- Sc5Y3N8 [R-3m]: r2SCAN0 calculated smallest direct gap 2.724 eV
- CaCd₂Rb₂Te₄ [No. 12]: PBEsol+D3 calculated smallest direct gap 1.331 eV
- S₂Se₂TeTi [No. 2], biaxially strained by +3.6% in the (100) plane, cell otherwise fixed: HSE03 calculated smallest direct gap 0.573 eV
- TeO2 [C2]: hybrid DFT (HSE06) calculated smallest direct gap 3.883 eV [lab value: TeO2 (alpha-TeO2 (paratellurite), P41212): smallest direct gap = 3.79 eV (powder, diffuse reflectance spectroscopy)]
- MgV2S6 [C2/m], +1.5% biaxial strain in the (001) plane: SOGGA11-X calculated smallest direct gap 3.277 eV
- In₃NaP₂Te₂ [No. 115], (001) biaxial strain, ε = -1%: DFT (PBEsol) calculated smallest direct gap 0.421 eV
- Ba2AlTaO6 [Fm-3m]: CAM-B3LYP calculated smallest direct gap 8.332 eV
- AgAuBa₂O₄ [No. 12], cell parameters taken from Sr₂AgAuO₄: CAM-B3LYP calculated smallest direct gap 6.163 eV
- half-Heusler GePtTi [No. 216], (001) biaxial strain, ε = -1.6%: RS-DDH calculated smallest direct gap 2.157 eV
- CdCl₆NaSc [No. 143]: DD-RSH-CAM calculated smallest direct gap 5.504 eV
- AgCuGa₂S₂Te₂ [No. 5]: HISS calculated smallest direct gap 1.878 eV, hole mass (harmonic mean over directions) 0.311 m_e
- SnS2 [Fd-3m], -3.6% uniaxial strain along [001]: DFT (PBEsol) calculated smallest direct gap 0.916 eV [lab value: unstrained SnS2 (CdI2 type, P-3m1): smallest direct gap = 2.88 eV (single crystal, forbidden direct transitions, optical absorption)]